chalcopyrite magnesium silicon arsenide / HSE06 / computed minimum direct energy gap: 1.78 eV / computed band gap including spin-orbit coupling: 1.73 eV; vs observed: band gap = 1.83 eV
BiLa3O6 in R-3, #148 / HSE06 / computed minimum direct energy gap: 3.97 eV
rock-salt quicklime in Fm-3m, #225 / HSE06 / computed minimum direct energy gap: 5.73 eV; vs observed: smallest direct gap = 6.88 eV (NaCl type, single crystal, 2 K, direct gap at X point)
TaLaN3 in P2_1/c, #14 / HSE06 / computed minimum direct energy gap: 1.54 eV